DFT-r2SCAN run on Pb₁₆Zr₁₅MoO₄₈ [P1] (remark: the magnetic order is undecided) finished: magnetic moment per atom = 0.0 μ_B/atom
DFT-r2SCAN run on V₁₈Mo₁₈C₁₇O [P3m1], without spin polarization finished: formation energy per atom = -0.4 eV atom⁻¹
r2SCAN+rVV10 run on Tl2Ag2TiS4 [P42/mcm] finished: G-modulus = 8 GPa, modulus of elasticity in tension = 21 GPa
RPBE run on Ti2CN [R-3m], (10-14) surface (remark: on (10−14), O next to Ti, H to C) finished: E_ads(dissociated H₂O, adjacent fragments, RPBE) = -0.21 eV
RPBE run on Bi₄As₃Te (10-2) [Pm] finished: specific surface energy = 0.1 J/m2
DFT-r2SCAN run on BaSi₂O₅ [Pnma] finished: hole hopping activation energy E_a = 0.31 eV
the study of doping limits (r2SCAN+rVV10, against HSE06's band edges) run on CuCd₂InS₄ [I-4] finished: E_F − E_V at the p-type doping limit = 0.48 eV, n-type doping limit below the CBM = 0.10 eV
DFT-r2SCAN run on Rb₄In₂S₅ (011) [P-1] finished: r2SCAN-calculated energy of nondissociative adsorption of H₂ = -0.08 eV
DFT-r2SCAN run on CuGaOS [P21/c], neutral S vacancy, S-rich finished: defect formation enthalpy ΔH_f = 2.1 eV
RPBE run on Cu (111) [Fm-3m] (remark: on (111)) finished: DFT-RPBE N₂ dissociation barrier starting from the gas-phase molecule = 4.66 eV, E_ads(dissociated N₂, adjacent fragments, RPBE) = 4.50 eV, RPBE transition-state energy for N₂ dissociation = 4.659 eV
DFT-r2SCAN run on Nd₂NiRu (20-1) [P2₁/m], without spin polarization finished: work function Φ = 2.8 eV
r2SCAN+rVV10 run on Pb4SnTe5 [I4/mmm] finished: formation energy per atom = -0.4 eV atom⁻¹
DFT-r2SCAN run on Sr₂Bi₂O₂Te₃ [C2/m] finished: magnetic moment per atom = 0.0 μ_B/atom
DFT-r2SCAN run on La₄Pb₃ [I-43d] finished: volume = 35 Å3/atom; vs experiment: volume = 33.81 Å³/atom (diffraction)
r2SCAN+U run on Mo₃₁PO₄₈ [R3] finished: G-modulus = 60 GPa, modulus of elasticity in tension = 162 GPa
DFT-r2SCAN run on AuZn₃ [P6₃/mmc] finished: volume = 15 Å3/atom; vs experiment: AuZn3 (Pm-3n): volume = 15.43 Å³/atom (diffraction)